Q: What does HSE06 give for WRuGe (No. 216)?
A: The V/N is 16.6 Å^3/atom.

Q: What does r²SCAN+rVV10 give for SrCN2 (Pnnm)?
A: The V/N is 16.1 Å^3/atom.
In the lab, SrCN2 (R-3m) shows a volume of 17.12 Å³/atom (293 K, diffraction).

Q: What does r2SCAN give for Pt₅Al₂O₄ (No. 164)?
A: The V/N is 11.9 Å^3/atom.

Q: What does r2SCAN give for CuAsS₂ (No. 62)?
A: The V/N is 19.5 Å^3/atom.

Task: estimate the r2SCAN result for Ta₆O₅N₂ (No. 139).
Answer: V/N 11.9 Å^3/atom

Task: estimate the PBEsol result for rock-salt ScS.
Answer: V/N 17.0 Å^3/atom
In the lab, it shows a volume of 17.23 Å³/atom (diffraction).

Task: estimate the r2SCAN result for Ru₂ZrSi (No. 225).
Answer: V/N 14.7 Å^3/atom

Task: estimate the r²SCAN+rVV10 result for Li₂Mg₃Ge₂Te₆ (No. 166).
Answer: V/N 25.4 Å^3/atom

Task: estimate the r2SCAN result for 3R-Nb₂CS₂.
Answer: V/N 16.6 Å^3/atom
When it is measured, the volume is 15.76 Å³/atom (diffraction).

Task: estimate the r²SCAN+rVV10 result for NdScTe₆ (No. 12).
Answer: V/N 29.7 Å^3/atom

Q: What does r2SCAN give for Bi5In2O12 (C2/m)?
A: The V/N is 14.5 Å^3/atom.

Task: estimate the r²SCANh result for SrGaAsO (No. 186).
Answer: V/N 20.6 Å^3/atom

Task: estimate the r2SCAN result for Pd₅CuZn₃ (No. 162).
Answer: V/N 13.9 Å^3/atom

Q: What does r2SCAN give for CaTeO₄ (No. 60)?
A: The V/N is 13.8 Å^3/atom.
When CaTeO4 (Pna21) is measured, the volume is 16.87 Å³/atom (293 K, diffraction).

Task: estimate the r²SCAN+U result for Li₂CrF₄ (No. 12).
Answer: V/N 11.2 Å^3/atom

Task: estimate the r2SCAN result for K₃AgMo₄O₁₂ (No. 229).
Answer: V/N 11.9 Å^3/atom

Task: estimate the PBEsol result for Li₂Ca₆Sc₄O₁₁ (No. 166).
Answer: V/N 12.8 Å^3/atom

Task: estimate the r2SCAN result for Sc₃MgN (No. 221).
Answer: V/N 18.5 Å^3/atom

Q: What does r2SCAN give for GdScRuB₆ (No. 55)?
A: The V/N is 10.1 Å^3/atom.

Q: What does r2SCAN give for L10 FePd?
A: The V/N is 13.7 Å^3/atom.

Task: estimate the rev-vdW-DF2 result for ordered GeSiBr₀.₅Cl₀.₅ (No. 164).
Answer: V/N 25.5 Å^3/atom

Q: What does r²SCAN+rVV10 give for In2AsP (Cmmm)?
A: The V/N is 28.2 Å^3/atom.

Q: What does r²SCANh give for Ag2PtO3 (Cm)?
A: The V/N is 13.5 Å^3/atom.

Task: estimate the r²SCAN+rVV10 result for ordered BaTa₀.₅Nb₀.₅O₃ (No. 225).
Answer: V/N 13.7 Å^3/atom

Task: estimate the r2SCAN result for Hf₂CO (No. 166).
Answer: V/N 12.2 Å^3/atom

Q: What does r²SCAN+rVV10 give for LaTiSiO4N (Cc)?
A: The V/N is 12.3 Å^3/atom.

Q: What does rVV10 give for HfNb₂S₉ (No. 11)?
A: The V/N is 19.4 Å^3/atom.

Q: What does r²SCAN+rVV10 give for Tl₃LaS₃ (No. 11)?
A: The V/N is 30.8 Å^3/atom.

Q: What does r²SCAN+rVV10 give for NaMoSbO₄F₂ (No. 113)?
A: The V/N is 13.8 Å^3/atom.

Q: What does r2SCAN give for CuBe₃Al₂ (No. 194)?
A: The V/N is 10.8 Å^3/atom.

Q: What does r²SCAN+rVV10 give for Y3Sb2Te3 (I4/mmm) (no spin)?
A: The V/N is 29.9 Å^3/atom.

Q: What does r2SCAN give for HgAl2SiSb4 (I-42m)?
A: The V/N is 29.8 Å^3/atom.